DFT results

Calculations on InAl3Sr4 (Pm, #6) with DFT (PBEsol) (remark: doubtful: the cell and its end members may not have kept one structure) yield an enthalpy of mixing ΔH_mix from the R-3m end members SrAl and SrIn of 11.97 meV/atom. In the lab, SiC (6H, P63mc) shows a band gap of 3.0 eV (300 K). Calculations on carborundum (SiC) (P4_2/mnm, #136) with DFT (r2SCAN) yield a computed band gap of 2.45 eV. Calculations on BaSr2Zn (P4mm) with DFT (PBEsol) yield an elastic tensor component C33 of 26.45 GPa, an elastic tensor component C44 of 12.11 GPa, an isotropic Poisson ratio (VRH) of 0.220, a polycrystalline P-wave velocity of 2.884 km/s, an aggregate shear-wave velocity V_S of 1.728 km/s and a Debye temperature from elastic constants of 164.7 K. With PET-OMat-S (machine-learned potential), we obtain for Pd2Y7S2 (Imm2, #44) a bulk modulus B of 59 GPa. Calculations on the (11-20) surface plane of Hg2NaRbBr6 (R-3, #148) (10.7 Å thick layer) with hybrid DFT (HSE06) (remark: doubtful: it includes the strain energy of another functional's geometry) yield a surface energy of 0.02 J/m². Calculations on ZnSrAsF (P4/nmm, #129) with hybrid DFT (HSE06) yield a mean atomic volume of 19.4 Å³ per atom. With vdW-DF3-opt2, we obtain for an atomically thin sheet of Hf3Te2 (I4/mmm, #139) (number of layers: 1) a cleavage energy of 0.48 J/m². With DFT (LDA), we obtain for a neutral Cu interstitial in zinc-blende TiC (F-43m) (54-atom cell) (remark: doubtful) a net spin magnetic moment per cell of 0.000 Bohr magnetons and a largest atomic spin magnetic moment of 0.000 Bohr magnetons. With DFT (r2SCAN), we obtain for the (010) surface of TiVO4 (Imm2) (7.5 Å film) a surface energy of 0.67 J/m². With DFT (PBEsol), we obtain for the (100) surface plane of orthorhombic inverse perovskite Sr3SiO (14.1 Å thick layer) a conduction band minimum below the vacuum level of 1.70 eV. With DFT (r2SCAN), we obtain for GaNiRu2Sc4 (R-3m, #166) an average DOS within approximately ±0.4 eV of the Fermi level of 0.499 states/eV per atom. With DFT (LDA), we obtain for the (001) surface plane of Pt4Co3Fe2 (C2/m, #12) (7.5 Å thick layer) an average DOS within approximately ±0.2 eV of the Fermi level of 1.283 states/eV per atom, an electron spin polarization in an energy window around E_F of -59.91 % and a largest atomic spin magnetic moment of 2.798 Bohr magnetons. Experimentally, Al2Fe3Si3 (P-1) has a band gap of 0.18 eV (polycrystal, Arrhenius plot of resistivity). Calculations on Al2Fe3Si3 (P-1, #2) with GLLB-SC yield a computed widest gap in the density of states around E_F of 0.501 eV and a computed gap between the highest occupied and lowest unoccupied levels of 0.501 eV. With DFT (PBEsol), we obtain for ZnPt2ScSr (I-4m2, #119) an average DOS within approximately ±0.4 eV of the Fermi level of 0.536 states/eV per atom. Calculations on a neutral Sc vacancy in Sc2LaNO2 (P-3m1, #164) (24-atom simulation cell, with respect to the elemental phases) with hybrid DFT (HSE06) (remark: doubtful: it includes the strain energy of another functional's geometry) yield a ΔE_f of 4.10 eV. With DFT (r2SCAN), we obtain for the (0001) surface of Fe4Co3 (R-3m) (11.3 Å film) a surface energy of 2.63 J/m².